Simulation summary

LiCa7Mg16F48 in P1
functional: r2SCAN meta-GGA
remark: the magnetic order is undecided
maximum magnetic moment on an individual atom: 0.48 μ_B
saturation magnetization: 0.01 T
energy change from FM to the most stable non-FM ordering: 0.0 meV per magnetic atom

CdZnSeS in Pna21, No. 33
functional: r2SCAN meta-GGA
formation enthalpy: -0.85 eV/atom

Ti6PdAu in Pm-3, No. 200
functional: PBEsol, quasi-harmonic to first order
average linear thermal expansion coefficient at room temperature (PBEsol): 9.4 ppm/°C
average linear thermal expansion coefficient from 300 to 1000 K calculated with PBEsol: 10.1 ppm/°C
PBEsol Grüneisen parameter γ at room temperature: 1.66
thermal pressure coefficient αK_T at room temperature (PBEsol): 4.19 MPa/K

Ca4Sc7HfZr4AsS23 in P1, No. 1
functional: r2SCAN meta-GGA
formation enthalpy: -2.08 eV/atom

CuTaS2 in P3m1, No. 156, non-spin-polarized
functional: r2SCAN meta-GGA
V/N: 16.4 A^3/atom

Ba12TiO8(O2)6 in P4/nmm, No. 129
functional: HSE06 hybrid DFT
calculated lowest direct bandgap: 3.21 eV
calculated fundamental gap including spin–orbit effects: 2.84 eV

Pd5AgSn2 in Pbam, No. 55
functional: r2SCAN meta-GGA
V/N: 16.4 A^3/atom

ZrTiFeNiSb2 in R3m, No. 160
functional: r2SCAN+rVV10
total magnetic moment per atom: 0.00 μB/atom

AgZn2AlTe4 in Pmn21, (230) surface
functional: r2SCAN meta-GGA
surface energy σ: 0.27 J/m2

Li2Ta5Ru3Ir3Al2Sn3 in C2, No. 5, (30-2)-oriented surface
functional: r2SCAN meta-GGA
surface energy σ: 2.21 J/m2

Cu3PSe4 in I-42m, No. 121
functional: the study of doping limits (r2SCAN, against HSE06's band edges)
p-type doping limit above the VBM: -0.98 eV
n-type dopability limit below the conduction-band minimum (CBM): 0.50 eV

CdSeS in Pmn21, No. 31
functional: r2SCAN meta-GGA
D_calc: 5.24 g/cm³
E_hull (compound itself excluded from the hull): 113 meV atom⁻¹
energy of cohesion: 2.61 eV/atom

Ca2Sc5As5S2 in I4/mmm, No. 139
functional: r2SCAN meta-GGA
shear modulus G: 55 GPa
Young's modulus E: 135 GPa

Mo2Te3Se in R3m, No. 160
functional: HSE06 hybrid DFT
calculated band gap: 0.58 eV

HgSi2O4 in P3m1, No. 156
functional: HSE06 hybrid DFT
calculated band gap: 2.93 eV

MgNiTi3SnO10 in P-1, No. 2
functional: HSE06 hybrid DFT
calculated lowest direct bandgap: 4.01 eV
D_calc: 4.88 g/cm³
E_hull (compound itself excluded from the hull): 46 meV atom⁻¹

Zr5Al3C in P63/mcm, No. 193, (0001)-oriented surface
functional: r2SCAN meta-GGA
electron work function: 3.46 eV

Sr4GeS2 in I41/amd, No. 141
functional: r2SCAN meta-GGA
V/N: 32.0 A^3/atom

GaAlSb2 in R3m, No. 160
functional: HSE06+D3
calculated band gap: 1.21 eV

CuAl2O4 in I41/amd, No. 141
functional: r2SCAN+U
formation enthalpy: -2.62 eV/atom
expt.: CuAl2O4 (Fd-3m): formation enthalpy -1824 kJ/mol (powder, DSC of the reaction with CO)

Hg2HfSe2 in P-3m1
functional: r2SCAN+rVV10
V/N: 26.9 A^3/atom

MnAl30GeO48 in P1, No. 1
functional: r2SCAN meta-GGA
incompressibility: 251 GPa

Ba3PtO4 in I4/mmm, No. 139
functional: r2SCAN meta-GGA
calculated band gap: 2.11 eV

Cs3InO3 in C2/m, No. 12
functional: r2SCAN meta-GGA
calculated band gap: 2.74 eV

M'-type GdTaO4, (010)-oriented surface, slab: large
functional: the study of adsorption in HSE06 (starting from r2SCAN's structures)
OH adsorption energy (HSE06): 2.17 eV

La6Nd4Ir23 in P-3m1
functional: r2SCAN meta-GGA
remark: 4f moments left out
total magnetic moment per atom: 0.00 μB/atom

Ra4ThO6 in R-3c
functional: r2SCAN meta-GGA
mean surface energy of the equilibrium morphology: 0.59 J/m2
largest {hkl} Wulff area fraction: 46 %
flatness of the equilibrium crystal habit: 1
elongation of the equilibrium crystal shape: 1.36
sphericity of the equilibrium crystal shape: 0.93
formation energy ΔE_f for a 5 nm crystallite: -2.845 eV/atom

Y5Si4 in P21/c, No. 14
functional: r2SCAN meta-GGA
incompressibility: 76 GPa

AgCd2AlTe4 in I-42m, No. 121
functional: r2SCAN+rVV10
V/N: 32.4 A^3/atom

NiP in Cmc21, No. 36
functional: r2SCAN meta-GGA
V/N: 12.2 A^3/atom
expt.: NiP (Pbca): volume 12.72 Å³/atom (diffraction)

InTa3S6 in P-62m
functional: r2SCAN+rVV10
formation enthalpy: -1.14 eV/atom

Bi7AlGeSi7O28 in P1, No. 1
functional: B3LYP
total magnetic moment per atom: 0.00 μB/atom